{"compound": "MgZnO2", "space_group": "C2/m", "expt.": "MgZnO2 (alloy, P63mc): band gap = 4.5 eV (film)", "method": "HSE06@PBE", "theoretical band gap [eV]": 3.88}
{"compound": "In6Se5S", "system": "sheet", "method": "HSE06@PBE", "remark": "doubtful", "ionization energy [eV]": 6.46}
{"compound": "In6As5Sb", "space_group": "P3m1", "system": "-3% biaxial strain in the (11-20) plane", "method": "PET-OMat-S (machine-learned potential)", "volume [Å³ per atom]": 29.6}
{"compound": "B4N3As", "space_group": "Pmm2", "method": "PBE+D3(BJ)", "density [g/cm³]": 3.058, "mean distance to the nearest neighbour [Å]": 1.530, "lattice constant a [Å]": 2.710, "lattice constant b [Å]": 6.635, "lattice constant c [Å]": 4.837, "mean distance from the As site to its 3 nearest neighbours [Å]": 1.777}
{"compound": "SnGeCO", "space_group": "P3m1", "method": "SevenNet-0 (machine-learned potential)", "volume [Å³ per atom]": 16.0}
{"compound": "InAl2GaPAs3", "space_group": "Pm", "system": "+1% biaxial strain in the (001) plane", "method": "PBE", "electron effective mass [electron masses]": 0.06}
{"compound": "Rb3Au3Sb2", "space_group": "R-3m", "system": "-0.75% uniaxial strain along [0001]", "method": "PBEsol+D3(BJ)", "hole mass (harmonic mean over directions) [m_e]": 0.307}
{"compound": "CsRbClI", "space_group": "P4mm", "system": "-3.6% biaxial strain in the (001) plane", "method": "GW (G₀W₀@LDA)", "theoretical band gap [eV]": 6.26}
{"compound": "TaTi3Si4", "space_group": "Pmmm", "method": "PBEsol", "volume [Å³ per atom]": 14.5}
{"compound": "Zn4SSe3", "space_group": "Pm", "method": "r²SCAN", "remark": "doubtful: it includes the strain energy of another functional's geometry", "formation energy [eV per atom]": -0.88}
{"compound": "ZrTi3Si4", "space_group": "P21/m", "system": "+0.75% uniaxial strain along [010]", "method": "r²SCAN", "energy relative to the unstrained cell [meV/atom]": 0.497, "uniaxial stress, positive in tension [GPa]": 1.572}
{"compound": "Ag5Ge2", "space_group": "R-3m", "system": "+1% biaxial strain in the (10-10) plane", "method": "RPBE", "density of states within about 0.2 eV of the Fermi level [states/eV per atom]": 0.316}
{"compound": "YLu3V4O16", "space_group": "C222", "method": "PBE+U", "formation energy [eV per atom]": -3.21}
{"compound": "MnFeAs", "space_group": "P-62m", "expt.": "a = 6.263, c = 3.544 Å (diffraction)", "method": "PBEsol", "lattice constant a [Å]": 6.208, "lattice constant c [Å]": 3.361, "density [g/cm³]": 8.245, "mean distance to the nearest neighbour [Å]": 2.385, "shortest distance from As to its first shell of neighbours [Å]": 2.316, "longest distance from As to its first shell of neighbours [Å]": 2.529}
{"compound": "SnSiO3", "space_group": "Pm-3m", "method": "revPBE", "volume [Å³ per atom]": 10.4}
{"compound": "La5Pb3", "space_group": "P63/mcm", "system": "+1.2% biaxial strain in the (0001) plane", "method": "r²SCAN", "volume [Å³ per atom]": 36.0}
{"compound": "AlBi2FeO6", "space_group": "R3", "method": "PBEsol", "volume [Å³ per atom]": 11.7}
{"compound": "Cu2Ag5In3", "space_group": "Pm", "system": "at 3 GPa", "method": "PBE", "longest distance from Cu to its first shell of neighbours [Å]": 3.054, "change in volume [%]": -4.077}
{"compound": "Ge3Sn3N8", "space_group": "P-6", "system": "-1.2% biaxial strain in the (0001) plane", "method": "PBE", "volume [Å³ per atom]": 14.4}
{"compound": "Si5C7", "space_group": "Cm", "system": "-0.5% biaxial strain in the (010) plane", "method": "LDA", "density of states within about 0.4 eV of the Fermi level [states/eV per atom]": 0.093}
{"compound": "Si7C3Ge4", "space_group": "Imm2", "system": "at 10 GPa", "method": "LDA", "volume [Å³ per atom]": 14.3}
{"compound": "Sn3Si7C2", "space_group": "P3m1", "system": "at 8 GPa", "method": "PBEsol", "change in volume [%]": -8.741}
{"compound": "InGaN2", "space_group": "P-4m2", "system": "+1% uniaxial strain along [100]", "expt.": "In0.5Ga0.5N (alloy, wurtzite, P63mc): band gap = 1.75 eV (film, 295 K, optical absorption)", "method": "PBEsol", "theoretical band gap [eV]": 0.26}
{"compound": "beta-Sn", "space_group": "I41/amd", "method": "PBE+D2", "density of states within about 0.2 eV of the Fermi level [states/eV per atom]": 0.468, "mean Fermi velocity [10⁵ m/s]": 12.60}